First-principles data

| Formula | Symmetry | System | Functional | Remark | Result | experiment |
|---|---|---|---|---|---|---|
| Al4Au3CuLa2 | P-4m2, no. 115 | - | HSEsol | - | computed Eg 0.00 eV | - |
| Ta2MoCrN4 | P-6m2 | (11-20) surface, 7.1 Å film | r²SCAN+rVV10 | - | work function Φ 4.21 eV | - |
| chalcopyrite zinc silicon diphosphide | - | - | GW (G0W0@r²SCAN) | - | computed widest band gap in the vicinity of the Fermi level 1.946 eV; computed HOMO-LUMO energy gap ΔEHL 1.946 eV | band gap 2.05 eV (chalcopyrite, single crystal, 298 K, approximate value) |
| t-lanthanum orthoniobate | - | - | HSE06 | - | volume 14.1 Å^3/atom | LaNbO4 (C2/c): volume 13.85 Å³/atom (diffraction) |
| FePt2Ti | - | (100)-oriented slab, about 8 Å thick ({110} on the underlying tetragonal axes), with Mn for the outermost Fe | r2SCAN | doubtful | D(E) averaged from about 0.2 eV below to about 0.2 eV above EF 0.595 states/eV per atom; electron spin polarization in an energy window around EF -28.67 %; largest local magnetic moment (spin contribution) 4.226 Bohr magnetons | - |
| C6FeN6Sn2 | P-3, no. 147 | two-dimensional structure, 1 layer | r²SCAN+D3(BJ) | - | conduction band minimum below the vacuum level 1.52 eV | - |
| ReS3Se3W2 | Cm, no. 8 | two-dimensional structure, 1 layer | r²SCAN+D3(BJ) | - | D(E) averaged from about 0.2 eV below to about 0.2 eV above EF 0.459 states/eV per atom | - |
| Rb2TiF5 | Immm | (010) surface, 12.6 Å film | LDA | - | net magnetization 0.12 Bohr magnetons per atom | - |